First-principles data

indium gallium nitride (InGa2N3) (Cm)
functional: HSE06@PBE
theoretical band gap E_g: 1.76 eV

sodium vanadium sulfide (NaVS2) (C2/m), (001) in-plane biaxial strain of +4.5%, no out-of-plane cell relaxation
functional: DFT (r2SCAN)
remark: doubtful: the cells may be in different spin or electronic states, so their differences needn't come from the stated change
theoretical band gap E_g: 0.00 eV

lithium tantalum niobium oxide (Li2TaNbO6) (C2), +3% strain along [001], no Poisson relaxation
functional: rSCAN
theoretical band gap E_g: 4.29 eV

tantalum tungsten nitride (TaW7N8) (Fmm2)
functional: DFT (LDA)
theoretical band gap E_g: 0.00 eV

Pb2TiSnO6 (I4mm)
functional: DFT (PBEsol)
theoretical band gap E_g: 2.43 eV

germanium carbide (GeC) (R-3m)
functional: hybrid DFT (HSE06)
theoretical band gap E_g: 1.57 eV

zirconium molybdenum silicide (ZrMoSi4) (P2), (010) in-plane biaxial strain of +0.8%
functional: DFT (PBEsol)
theoretical band gap E_g: 0.00 eV

cubic barium zirconate (Pm-3m), -2.4% [001] uniaxial strain
functional: PBE0@PBE
theoretical band gap E_g: 5.67 eV
measured: unstrained BaZrO3 (cubic perovskite, Pm-3m): band gap 5.3 eV

tungsten carbide (WC2) (P6_222)
functional: AM05
theoretical band gap E_g: 0.00 eV

beta-gallium selenide (P6_3/mmc)
functional: revPBE+D3(BJ)
theoretical band gap E_g: 0.88 eV
measured: band gap 1.92 eV (powder, diffuse reflectance)

SnSi5Ge6 (P3m1), +3% biaxial strain in the (0001) plane, other dimensions held
functional: PBE0
remark: doubtful: the step to a band edge, which was taken from another method's bands, may not hold here
theoretical band gap E_g: 0.00 eV

lead calcium fluoride (PbCa2F6) (P-3m1)
functional: DFT (PBEsol)
theoretical band gap E_g: 4.67 eV

Sn2CO2, sheet
functional: HSE06@PBE
theoretical band gap E_g: 2.13 eV

intermetallic PtNi3Al4 (P4/mmm), (001) in-plane biaxial strain of +1.6%
functional: DFT (PBE)
theoretical band gap E_g: 0.00 eV

RhCu3Al8 (C2), -1.2% biaxial strain in the (001) plane
functional: DFT (LDA)
theoretical band gap E_g: 0.00 eV

YScInN3 (P3m1)
functional: DFT (r2SCAN)
theoretical band gap E_g: 1.56 eV

rutile GeO2 (P42/mnm), +1% biaxial strain in the (100) plane
functional: revPBE+D3(BJ)
theoretical band gap E_g: 1.41 eV
measured: unstrained GeO2 (rutile, P42/mnm): band gap 4.68 eV

magnesium copper oxide (Mg2Cu3O5) (Imm2)
functional: DFT (LDA)
theoretical band gap E_g: 0.00 eV

indium germanide (In3Ge2) (R-3m)
functional: rVV10
theoretical band gap E_g: 0.00 eV

HfTi4S3Se7 (P3m1), (0001) in-plane biaxial strain of +2.4%, no out-of-plane cell relaxation
functional: PBE+D3(BJ)
theoretical band gap E_g: 0.00 eV

cesium thallium trichloride (CsTlCl3) (Fm-3m), (001) in-plane biaxial strain of -3%, no out-of-plane cell relaxation
functional: PBE0@PBE
theoretical band gap E_g: 1.88 eV
measured: unstrained CsTlCl3 (double perovskite): band gap 2.5 eV (indirect)

Li2BiSbO6 (P4/m), at 12 GPa
functional: revPBE
theoretical band gap E_g: 0.43 eV

Nb2Zr3O10 (R-3m), at 2 GPa
functional: PW91
theoretical band gap E_g: 0.00 eV

ZrSi5C6 (P3m1)
functional: hybrid DFT (HSE06)
theoretical band gap E_g: 1.31 eV

strontium titanium nitride (SrTiN2) (P4/nmm), at 15 GPa
functional: hybrid DFT (HSE06)
theoretical band gap E_g: 1.71 eV
measured: SrTiN2 (P4/nmm) at ambient pressure: band gap 1.63 eV (polycrystal, optical absorption edge)

GeSi3O8 (Pmmm), (001) in-plane biaxial strain of +2.4%
functional: HSE06@PBE
theoretical band gap E_g: 5.31 eV

indium aluminum antimonide (In3Al5Sb8) (Cm)
functional: B3LYP+D3(BJ)
theoretical band gap E_g: 1.75 eV

ScBiO2Se (I4mm)
functional: DFT (PBE)
theoretical band gap E_g: 1.25 eV

beryllium palladium fluoride (BePdF6) (R-3), (0001) in-plane biaxial strain of -3.6%, no out-of-plane cell relaxation
functional: revPBE
theoretical band gap E_g: 1.64 eV

PtNi (R-3m), on the lattice of PtCu
functional: WC
theoretical band gap E_g: 0.00 eV
measured: unstrained Pt0.5Ni0.5 (alloy, disordered fcc, Fm-3m): band gap 0 eV (a metal, no gap)

AlSbFe2O6 (R3)
functional: r²SCAN0
remark: doubtful: the step to a band edge, which was taken from another method's bands, may not hold here
theoretical band gap E_g: 2.32 eV

barium bismuth tantalum oxide (Ba2BiTaO6) (P4/mmm), at 12 GPa
functional: DFT (PBE)
theoretical band gap E_g: 0.00 eV
measured: Ba2BiTaO6 (R-3): band gap 3.2 eV (film, 40 nm, optical absorption)